| Compound | Symmetry | System | Method | Volume per atom [Å³/atom] | experiment |
|---|---|---|---|---|---|
| Mg5ZnO6 | C2/m | -1.2% uniaxial strain along [100] | DFT-LDA | 9.1 | - |
| tetragonal Tm2NiAu4In4 | P4/mmm, no. 123 | - | GGA-PBE | 22.0 | - |
| B2 NiAl | Pm-3m, no. 221 | - | r²SCAN | 11.7 | volume 11.96 Å³/atom (diffraction) |
| monoclinic Si4GeSn3 | P2, no. 3 | -1% biaxial strain parallel to (001) | GFN1-xTB (tight binding) | 24.6 | - |
| orthorhombic TiPdSi2 | Pmn2_1, no. 31 | - | PET-OMat-S (machine-learned potential) | 14.5 | - |
| CsCl-type LiMg | - | 3 GPa | MEAM (force field) | 17.6 | - |
| monoclinic Pd2Au3Ag | C2/m, no. 12 | -0.5% biaxial strain parallel to (001) | r²SCAN | 16.5 | - |
| orthorhombic VFeBC | Pnma, no. 62 | - | GGA-PBE | 8.3 | - |
| Sc3In2N5 | R-3m | at 2 GPa | PET-OMat-S (machine-learned potential) | 12.0 | - |
| ZrSi3O8 | Immm | - | r²SCAN | 9.1 | - |
| hexagonal LiS | P-62m, no. 189 | - | PET-OMat-S (machine-learned potential) | 16.8 | - |
| orthorhombic BC2N | Pmm2, no. 25 | - | DFT-LDA | 5.8 | - |
| tetragonal AgAlO2 | P4/mmm, no. 123 | - | PBE+D3(BJ) | 12.2 | AgAlO2 (P63/mmc): volume 11.09 Å³/atom (diffraction) |
| h-ScN | - | - | GGA-PBE | 13.6 | ScN (Fm-3m): volume 11.39 Å³/atom (diffraction) |
| trigonal Tl2Ga2Se3Te | P3m1, no. 156 | uniaxial [11-20] strain of -1.2% | PBE+D3(BJ) | 28.5 | - |
| cubic La3MnBr3 | Pm-3m, no. 221 | AFM, alternating (001) planes | GGA-PBE | 32.5 | - |
| NbVN2 | Pmma | - | GGA-PBE | 9.8 | - |
| monoclinic Cu4In3AlO8 | C2/m, no. 12 | +0.75% biaxial strain parallel to (001) | SevenNet-l3i5 (machine-learned potential) | 13.3 | - |
| tetragonal In2GaAlN4 | I-4, no. 82 | -1.5% biaxial strain parallel to (001) | GGA-PBEsol | 12.8 | - |
| orthorhombic GaIn5As6 | Pmm2, no. 25 | - | MACE-MPA-0 (machine-learned potential) | 28.7 | - |
| tetragonal SrCaTa2O6 | I-42m, no. 121 | - | GGA-PBE | 13.1 | - |
| MgI2 | P63mc | - | PBE+D3(BJ) | 33.5 | MgI2 (P-3m1): volume 34.18 Å³/atom (150 K, diffraction) |
| orthorhombic HfZr3O8 | Immm, no. 71 | - | MACE-MPA-0 (machine-learned potential) | 13.2 | - |
| Ag | Fm-3m | - | GGA-PBEsol | 16.7 | volume 17.06 Å³/atom (diffraction) |